First-principles data

With r²SCAN, we obtain for Ba3Fe3Si2TaO14 in P321 (spins parallel) a highest spin magnetic moment among all atomic sites of 3.750 μ_B.

Calculations on tetragonal NdBiSbO4Cl in I4/mmm with v2-sregTM yield a highest spin magnetic moment among all atomic sites of 2.751 μ_B.

With HSE06, we obtain for CrVO4-type PVO4 in Cmcm (spins up-up-down-down) a highest spin magnetic moment among all atomic sites of 1.875 μ_B. Experimentally, PVO4 (Cmcm) has an ordered moment of 0.8 μB (for V, 2 K, neutron powder diffraction).

Calculations on triclinic Mg2CoAs2O8 in P-1 with PBEsol yield a highest spin magnetic moment among all atomic sites of 2.554 μ_B.